Within r2SCAN meta-GGA, clinopyroxene calcium magnesium metasilicate ((001) in-plane biaxial strain of +1%) is found to have a unit-cell edge length a of 9.848 angstrom, a length of lattice vector b of 9.000 angstrom, a c of 5.247 angstrom, a density ρ of 3.222 g/cm^3, a nearest-neighbor distance averaged over all atoms of 1.734 angstrom and a minimum distance from O to its nearest neighbors of 1.595 angstrom. In experiments on CaMgSi2O6 (C2/c), a = 9.747, b = 8.932, c = 5.249 Å (powder XRD, on the paper's own axes). In experiments on unstrained CaMgSi2O6 (diopside, monoclinic, C2/c), the density is 3.3 g/cm³. Within WC, BN (boron nitride) (No. 216) (pressure: 3 GPa) is found to have a CBM effective mass of 0.38 mₑ.